r2SCAN+rVV10 predicts that a neutral bromine vacancy defect (next to 3 V) in a sheet of CdV2Br6 (27-atom cell, chemical potentials of the pure elements) (remark: not the ground state) has a defect formation enthalpy ΔH_f of 4.08 eV. HSE06 hybrid DFT predicts that a neutral manganese vacancy defect (site 1 of 3) in CoMn3V2Si2 (R3m, no. 160) (32-atom cell, chemical potentials of the pure elements) (remark: doubtful: it includes the strain energy of another functional's geometry) has a defect formation enthalpy ΔH_f of 1.33 eV. HSE03 gives a (010)-oriented PtLa2Si2 surface (C2/m, no. 12) (8.6 Å thick film) (remark: doubtful: it includes the strain energy of another functional's geometry) a specific surface energy of 1.33 J/m². MACE-MPA-0 (machine-learned potential) gives neutral antisite nickel on the zinc sublattice (14-fold site) in Zn5NiPd (P4/mmm, no. 123) (28-atom cell, chemical potentials of the pure elements) (remark: doubtful: it relaxed to a cell whose proportions differ from the given one's by over 8%) a defect formation enthalpy ΔH_f of -0.25 eV. GGA-PBEsol predicts that a (10-10)-oriented InZrSc surface (P63/mmc, no. 194) (8.6 Å thick film) has a specific surface energy of 1.51 J/m². GGA-PBEsol predicts that iron diantimonide (Pnnm, no. 58) has an average volume per atom of 19.3 A^3/atom. Experimentally, it has a volume of 20.32 Å³/atom (diffraction). GGA-PBEsol gives Pt3SrSi2 (P63/mmc, no. 194) (remark: without LO-TO splitting) a maximum zone-center phonon frequency (no LO-TO splitting) of 337 cm-1. r2SCAN+D3(BJ) gives InSbSe (Cm, no. 8) a formation energy of -0.41 eV atom⁻¹. GGA-PBEsol predicts that Pb substituting for Ti (site 2 of 2) in Th2S3-type Ti2O3 (Pnma) (1 in 16) has a ΔE_sub of 7.80 eV. r2SCAN+rVV10 gives an antimony atom occupying a titanium lattice site (site 2 of 2) in Ni3Ti-type Pd3Ti (substituted fraction x = 1/12) a ΔE_sub of 1.23 eV. r2SCAN+rVV10 gives a magnesium atom occupying a niobium lattice site in A15 Nb3Si (substituted fraction x = 1/24) a DOS near E_F (about ±0.4 eV) of 0.852 states/eV per atom. r2SCAN+D3(BJ)-ATM gives a neutral oxygen vacancy defect (next to 1 Ga and 1 Ge) in Sr3Ga3Ge2TaO14 (P321, no. 150) (46-atom cell, chemical potentials of the pure elements) a defect formation enthalpy ΔH_f of 4.12 eV. MACE-MPA-0 (machine-learned potential) gives a neutral Al interstitial in MnPt2Al4 (R-3m) (28-atom cell, from the pure elements) a defect formation enthalpy ΔH_f of 1.46 eV. HSE06 hybrid DFT gives a tungsten atom occupying a bismuth lattice site in Bi2Ge3O9 (P63/m, no. 176) (substituted fraction x = 1/4) a lattice constant a of 6.899 Å, a cell parameter along the c axis of 10.04 Å, an average bond length at the dopant site (3 nearest neighbors) of 1.996 Å and a relative variation of the volume per atom of -4.112 %. r2SCAN meta-GGA gives Pb substituting for Sc (site 2 of 3) in YSc5N6 (P4/mmm) (1 in 20) a lattice constant a of 3.253 Å, a cell parameter along the c axis of 13.71 Å, an average bond length at the dopant site (6 nearest neighbors) of 2.331 Å and a relative variation of the volume per atom of 0.759 %. r2SCAN meta-GGA gives a neutral titanium vacancy defect in titanium(IV) sulfide (I4/m, no. 87) (supercell size: 36 atoms) a calculated maximum bandgap in the neighbourhood of the Fermi energy of 0.854 eV and a calculated electronic gap between occupied and empty levels of 0.854 eV. Experimentally, undoped TiS2 (CdI2 type, P-3m1) has a band gap of 0.3 eV (single crystal). HSE06 hybrid DFT predicts that a (010)-oriented Al4InAs2Sb3 surface (Cm, no. 8) (6.4 Å thick film) has an average nearest-neighbour interatomic distance of 2.549 Å, a slab thickness d between the centres of the outermost atoms of 5.125 Å and a separation of the closest pair of atoms of 2.424 Å. r2SCAN+D3(BJ) gives a (110)-oriented ZnPd2V surface (P4/mmm, no. 123) (3.9 Å thick film) a vacuum work function of 4.54 eV. r2SCAN meta-GGA predicts that a neutral nitrogen vacancy defect (next to 4 Sc and 2 Zr) in ZrSc3N4 (Cmmm, no. 65) (supercell size: 32 atoms) has a mean outward relaxation of the nearest neighbours around the defect of 0.072 Å and a maximum change in position of a host atom of 0.081 Å. r2SCAN+rVV10 predicts that a neutral silicon vacancy defect (9-fold site) in ZrCo6Si4 (P-6m2, no. 187) (supercell size: 33 atoms) has a DOS near E_F (about ±0.4 eV) of 0.722 states/eV per atom. r2SCAN meta-GGA predicts that Al4InZn3La2 (P-4m2, no. 115) has a DOS near E_F (about ±0.4 eV) of 0.241 states/eV per atom. SOGGA predicts that a (110)-oriented In3ZnSr4 surface (P4/mmm, no. 123) (5.6 Å thick film) (remark: doubtful: it includes the strain energy of another functional's geometry) has a specific surface energy of 0.58 J/m². PET-OMAD-S (machine-learned potential) predicts that a hafnium atom occupying a barium lattice site in Ti2LaBaO5 (P4/mmm, no. 123) (substituted fraction x = 1/4) has a ΔE_sub of 3.09 eV. GGA-PBEsol predicts that Se substituting for N in HfTiN2 (R-3m) (1 in 14) has a ΔE_sub of 4.50 eV.